First-principles data

Ga3AlN4 (P-43m), +0.8% uniaxial strain along [001] by HSE => theoretical smallest direct gap 3.603 eV [lab value: Ga3AlN4 (alloy, P63mc): band gap 3.95 eV (film, 106 nm, 300 K, spectroscopic ellipsometry)]
KNaBa2Br6 (R3), -0.75% biaxial strain in the (0001) plane by GGA-PBEsol => theoretical smallest direct gap 4.546 eV